Formula; Space group; Case; measured; Functional; Remark; Result
monoclinic Ge2SiN4; #9; under 4 GPa pressure; -; DFT-PBEsol; -; "cell length a 6.691 angstrom; unit-cell parameter b 9.398 angstrom; c 5.755 angstrom; ρ_calc 5.167 g cm⁻³; average nearest-neighbor distance 1.774 angstrom; shortest Ge nearest-neighbour distance 1.814 angstrom"
monoclinic SiGe5P8; #6; under 1.5 GPa pressure; -; PET-OMat-S (machine-learned potential); -; mean atomic volume 22.5 Å³ per atom
monoclinic RuBi2FeO6; #12; -; -; LDA+U; -; total magnetic moment per atom 0.50 μ_B/atom
rock-salt yttrium antimonide; #225; under 2 GPa pressure; YSb (Fm-3m) at ambient pressure: melting point = 2583 K (congruent melting); DFT-PBEsol; -; "density of electronic states g(E) within roughly 0.2 eV on either side of the Fermi level 0.149 states/eV per atom; Tm 2265 K; mean Fermi speed 7.721 10⁵ m/s"
orthorhombic CsBaClI2; #47; lattice fixed to that of CsPbClI2; -; RPBE+D3; -; calculated E_gap 3.26 eV
ZrSnTe4; -; ultrathin sheet; -; DFT (LDA); -; E_vac − EF 5.40 eV
In2Al2N3Sb; P3m1; -3% biaxial strain in the (0001) plane; -; optB88-vdW; -; density of electronic states g(E) within roughly 0.2 eV on either side of the Fermi level 0.124 states/eV per atom
tetragonal LuPb2; #139; -; -; WC; -; density of electronic states g(E) within roughly 0.2 eV on either side of the Fermi level 0.881 states/eV per atom
molybdenum diselenide; -; ultrathin sheet, uniaxially strained in-plane by +2.4%, normal to a shortest lattice vector; -; rSCAN; -; IP 5.65 eV
hexagonal titanium disulfide; #194; under 4 GPa pressure; TiS2 (C2/m) at ambient pressure: volume = 39.12 Å³/atom (diffraction); GFN1-xTB (tight binding); -; mean atomic volume 16.1 Å³ per atom
sodium tetrachlorobismuthate; -; ultrathin sheet, under an in-plane biaxial strain of +2%; -; MACE-MPA-0 (machine-learned potential); -; "strain energy per atom 1.975 meV/atom; average in-plane stress σ2D (+ tensile, − compressive) 0.299 N/m"
hexagonal TiNbAlC; #187; -1% biaxial strain parallel to (0001); -; DFT-PBEsol; -; calculated E_gap 0.00 eV
tetragonal SnZnO2; #99; under 4 GPa pressure; -; r²SCAN+D3(BJ); -; mean atomic volume 14.0 Å³ per atom
monoclinic AlB3N4; #6; ε_[100] = +1%, uniaxial; -; rev-vdW-DF2; -; effective mass of electrons 0.71 m_0
rhombohedral MoCr3Si4; #146; -; -; DFT-PBE; doubtful: it includes the strain energy of another functional's geometry; formation energy per atom -0.27 eV atom⁻¹
Sn3Se5S; -; ultrathin sheet; -; DFT (LDA); -; directionally averaged hole effective mass (harmonic mean) 0.385 m_0
rhombohedral InGaS2; #160; +1% biaxial strain parallel to (0001); -; r²SCAN+D4; -; directionally averaged hole effective mass (harmonic mean) 0.342 m_0
galena (PbS); Fm-3m; +1.5% uniaxial strain along [001]; unstrained PbS (Fm-3m): highest zone-centre phonon = 65.04 cm⁻¹ (300 K, zone-centre TO phonon); DFT-PBEsol; without LO-TO splitting; highest optical phonon frequency at Γ 77 1/cm
cubic NbFeP; #216; -; -; DFT-PBEsol; -; formation energy per atom -0.80 eV atom⁻¹
monoclinic Ga2AlPAs2; #5; -; -; PBE+D3(BJ); -; directionally averaged hole effective mass (harmonic mean) 0.183 m_0
trigonal Pt2Ni3Ge2Si3; #156; under 12 GPa pressure; -; DFT-r2SCAN; -; "cell length a 3.563 angstrom; c 12.77 angstrom; ρ_calc 9.411 g cm⁻³; average nearest-neighbor distance 2.344 angstrom; shortest Si nearest-neighbour distance 2.308 angstrom; maximum distance from Si to its first-shell neighbors 2.589 angstrom"
SnSb2Se2Te2; -; ultrathin sheet, uniaxial strain εxx = +1.6%, x ∥ shortest lattice vector; -; DFT-PBE; -; "strain energy per atom 1.151 meV/atom; uniaxial stress (tension positive) 1.192 N/m"
2H-gallium phosphide; -; -; GaP (P63mc): band gap = 2.19 eV (nanostructure, film, 10 K, photoluminescence excitation); HSE03; -; calculated minimum vertical band gap 1.910 eV
tetragonal Pb2TiHfO6; #99; -; -; DFT-PBEsol; -; mean atomic volume 13.2 Å³ per atom
tetragonal SrFe5O8; #83; -; -; DFT-r2SCAN; -; total magnetic moment per atom 0.00 μ_B/atom
trigonal NaBiSeTe; #156; -; -; PET-OMat-S (machine-learned potential); -; lowest zone-center optical phonon frequency (negative if imaginary) 41.97 1/cm
triclinic Co2Ir2NiCu3; #1; -0.8% biaxial strain parallel to (001); -; DFT-PBE; -; calculated E_gap 0.00 eV
trigonal InNO4; #154; ε_[11-20] = -3%, uniaxial; -; DFT-PBE; -; "strain energy per atom 4.096 meV/atom; uniaxial stress (tension positive) -3.987 GPa"
alpha-zinc phosphide; -; +3% biaxial strain parallel to (100); unstrained Zn3P2 (tetragonal, P42/nmc): a = 8.113, c = 11.473 Å, density = 4.55 g/cm³ (286 K); DFT-PBEsol; -; "c 11.56 angstrom; ρ_calc 4.589 g cm⁻³; average nearest-neighbor distance 2.360 angstrom; shortest P nearest-neighbour distance 2.308 angstrom; maximum distance from P to its first-shell neighbors 2.629 angstrom; perpendicular strain ε⊥ along the (100) normal -1.724 %"
trigonal SrMg2CaH8; #164; lattice fixed to that of SrMg2FeH8; -; DFT-PBE; -; "average nearest-neighbor distance 1.940 angstrom; average distance from the Ca site to its 6 nearest neighbors 2.036 angstrom"
Sr2MnCoO6; P4/mmm; -1.6% biaxial strain in the (100) plane; -; DFT (LDA); -; total magnetic moment per atom 0.46 μ_B/atom
tetragonal BaLiAgGeSe4; #82; ε_[001] = +2%, uniaxial; -; DFT-PBEsol; doubtful; "average electronic part of the relative permittivity 7.119; long-wavelength refractive index n∞ averaged over polarisation directions 2.668"